{"formula": "SrGa₂In₂", "sg": "Imm2", "xc": "r2SCAN+D3(BJ)", "electronic DOS in a window of about ±0.2 eV centered on the Fermi energy [states/eV per atom]": 0.272}
{"formula": "ThCr2Si2-type LaCo₂P₂", "xc": "LDA", "electronic DOS in a window of about ±0.2 eV centered on the Fermi energy [states/eV per atom]": 0.789, "maximum local spin moment [μB]": 0.001, "experimental value": "ordered moment 0.4 μB (tetragonal, for Co)"}
{"formula": "SnCdS₂", "sg": "P4/mmm", "xc": "MS2", "electronic DOS in a window of about ±0.2 eV centered on the Fermi energy [states/eV per atom]": 0.172}
{"formula": "HfMoN₂", "sg": "P6̄m2", "xc": "SCAN", "electronic DOS in a window of about ±0.2 eV centered on the Fermi energy [states/eV per atom]": 0.392, "mean Fermi speed [10⁵ m/s]": 4.516}
{"formula": "FeAl (iron monoaluminide)", "sg": "Pm3̄m", "xc": "PBE", "electronic DOS in a window of about ±0.2 eV centered on the Fermi energy [states/eV per atom]": 1.117, "spin polarisation in the vicinity of the Fermi level [%]": -76.09, "maximum local spin moment [μB]": 0.740, "experimental value": "ordered moment 0 μB (for Fe)"}
{"formula": "LaHo₃N₄", "sg": "Pm3̄m", "case": "at the lattice parameters of YHo₃N₄", "xc": "PBEsol", "electronic DOS in a window of about ±0.2 eV centered on the Fermi energy [states/eV per atom]": 0.717, "spin polarisation in the vicinity of the Fermi level [%]": -77.73, "maximum local spin moment [μB]": 3.849}
{"formula": "CSi3", "sg": "P3m1", "case": "+1.8% shear strain between [0001] and [1-100]", "xc": "PBE", "electronic DOS in a window of about ±0.2 eV centered on the Fermi energy [states/eV per atom]": 0.246, "mean Fermi speed [10⁵ m/s]": 5.578}
{"formula": "Hf₃ZrCN₃", "sg": "R3m", "case": "uniaxial strain ∥ [0001]: +1%, transverse dimensions constant", "xc": "PBE", "electronic DOS in a window of about ±0.2 eV centered on the Fermi energy [states/eV per atom]": 0.293, "energy difference ΔE with respect to the unstrained lattice [meV/atom]": 1.520, "uniaxial stress (tension positive) [GPa]": 4.280}
{"formula": "BaZrPt4", "sg": "F-43m", "xc": "PBEsol", "remark": "doubtful", "electronic DOS in a window of about ±0.2 eV centered on the Fermi energy [states/eV per atom]": 0.425}
{"formula": "GaAlCO", "sg": "P3m1", "xc": "LAK", "electronic DOS in a window of about ±0.2 eV centered on the Fermi energy [states/eV per atom]": 0.043}
{"formula": "NbMoS₃Se", "sg": "P3m1", "case": "under uniaxial strain of +1% in the [11̄00] direction", "xc": "r2SCAN+rVV10", "electronic DOS in a window of about ±0.2 eV centered on the Fermi energy [states/eV per atom]": 0.441}
{"formula": "Y₂PdZnSn₄", "sg": "P4/mmm", "xc": "LDA", "electronic DOS in a window of about ±0.2 eV centered on the Fermi energy [states/eV per atom]": 0.428}
{"formula": "SnAs2Te4", "sg": "I-4m2", "xc": "PBEsol", "electronic DOS in a window of about ±0.2 eV centered on the Fermi energy [states/eV per atom]": 0.586}
{"formula": "HfTa₂Mo₂C₅", "sg": "C2/m", "case": "under +4.5% shear between [100] and [010]", "xc": "PBE", "electronic DOS in a window of about ±0.2 eV centered on the Fermi energy [states/eV per atom]": 0.315, "energy difference ΔE with respect to the unstrained lattice [meV/atom]": 17.27, "tangential stress [GPa]": 11.01}
{"formula": "Co₂ZrSi₂", "sg": "I4/mmm", "xc": "r2SCAN", "electronic DOS in a window of about ±0.2 eV centered on the Fermi energy [states/eV per atom]": 0.425}
{"formula": "Pd₃Ni₃GeSi₂", "sg": "P6̄", "case": "biaxial ε_∥ = +0.8%, (0001) plane", "xc": "PBE", "electronic DOS in a window of about ±0.2 eV centered on the Fermi energy [states/eV per atom]": 0.242}
{"formula": "Ag3Bi", "sg": "P-6m2", "xc": "r2SCAN", "electronic DOS in a window of about ±0.2 eV centered on the Fermi energy [states/eV per atom]": 0.346, "mean Fermi speed [10⁵ m/s]": 9.365}
{"formula": "Ta4GeC3", "sg": "P-43m", "xc": "PBE", "electronic DOS in a window of about ±0.2 eV centered on the Fermi energy [states/eV per atom]": 0.370}
{"formula": "fcc gold", "xc": "PBEsol", "electronic DOS in a window of about ±0.2 eV centered on the Fermi energy [states/eV per atom]": 0.283, "mean Fermi speed [10⁵ m/s]": 13.39, "polycrystalline shear modulus in the Voigt-Reuss-Hill approximation [GPa]": 24.74, "Young's modulus E in the Hill approximation [GPa]": 70.90, "elastic constant C11 [GPa]": 194.5, "elastic constant C12 [GPa]": 167.0, "experimental value": "shear modulus 28.5 GPa (fcc), Young's modulus 77 GPa (293 K), C11 187 GPa (fcc, single crystal), C12 157 GPa (fcc, single crystal, 298 K)"}
{"formula": "AgInGa₂C₂", "sg": "P3̄m1", "case": "3 GPa", "xc": "PW91", "electronic DOS in a window of about ±0.2 eV centered on the Fermi energy [states/eV per atom]": 0.249}
{"formula": "AuAl2", "sg": "Fm-3m", "case": "on the lattice of AuGa2", "xc": "PBE", "electronic DOS in a window of about ±0.2 eV centered on the Fermi energy [states/eV per atom]": 0.319, "mean Fermi speed [10⁵ m/s]": 10.89, "polycrystalline shear modulus in the Voigt-Reuss-Hill approximation [GPa]": 34.63, "Young's modulus E in the Hill approximation [GPa]": 89.42, "elastic constant C11 [GPa]": 102.5, "elastic constant C12 [GPa]": 55.78}
{"formula": "Ti₂CN", "sg": "R3̄m", "xc": "optB88-vdW", "electronic DOS in a window of about ±0.2 eV centered on the Fermi energy [states/eV per atom]": 0.323, "mean Fermi speed [10⁵ m/s]": 6.110}
{"formula": "Sr2HfMnO6", "sg": "P4/mmm", "case": "started as P4/mmm", "xc": "AM05", "remark": "not the ground state; doubtful", "electronic DOS in a window of about ±0.2 eV centered on the Fermi energy [states/eV per atom]": 0.198, "spin polarisation in the vicinity of the Fermi level [%]": 95.53}
{"formula": "NbSe₂ (niobium diselenide)", "sg": "P6₃/mmc", "case": "2 GPa", "xc": "optB88-vdW", "electronic DOS in a window of about ±0.2 eV centered on the Fermi energy [states/eV per atom]": 0.848}
{"formula": "SnZnSe₂", "sg": "P4/mmm", "case": "at the lattice parameters of SnZnTe₂", "xc": "rSCAN", "electronic DOS in a window of about ±0.2 eV centered on the Fermi energy [states/eV per atom]": 0.464, "mean Fermi speed [10⁵ m/s]": 5.570}
{"formula": "β-cobalt aluminide", "case": "at the lattice parameters of CoFe", "xc": "PBE", "electronic DOS in a window of about ±0.2 eV centered on the Fermi energy [states/eV per atom]": 0.440, "mean Fermi speed [10⁵ m/s]": 3.062, "maximum local spin moment [μB]": 0.000}
{"formula": "WNbTe₄", "case": "sheet", "xc": "PBEsol", "electronic DOS in a window of about ±0.2 eV centered on the Fermi energy [states/eV per atom]": 0.305}
{"formula": "fluorite-type Al₂Cu", "xc": "PBEsol", "electronic DOS in a window of about ±0.2 eV centered on the Fermi energy [states/eV per atom]": 0.281, "mean Fermi speed [10⁵ m/s]": 11.46}
{"formula": "B32 LiCd", "xc": "LDA", "electronic DOS in a window of about ±0.2 eV centered on the Fermi energy [states/eV per atom]": 0.308, "mean Fermi speed [10⁵ m/s]": 10.72}
{"formula": "W₂Ta₃", "sg": "Fmmm", "case": "at the lattice parameters of W₂Mo₃", "xc": "LDA", "electronic DOS in a window of about ±0.2 eV centered on the Fermi energy [states/eV per atom]": 0.726}
{"formula": "Fe₃CoB₂", "sg": "Fmm2", "case": "biaxial ε_∥ = +1.6%, (010) plane", "xc": "PBEsol", "electronic DOS in a window of about ±0.2 eV centered on the Fermi energy [states/eV per atom]": 0.711, "spin polarisation in the vicinity of the Fermi level [%]": -0.74, "maximum local spin moment [μB]": 1.729}
{"formula": "Fe₅Co₄Pt", "sg": "P4/mmm", "xc": "LDA", "electronic DOS in a window of about ±0.2 eV centered on the Fermi energy [states/eV per atom]": 0.903, "spin polarisation in the vicinity of the Fermi level [%]": -59.01, "maximum local spin moment [μB]": 2.695}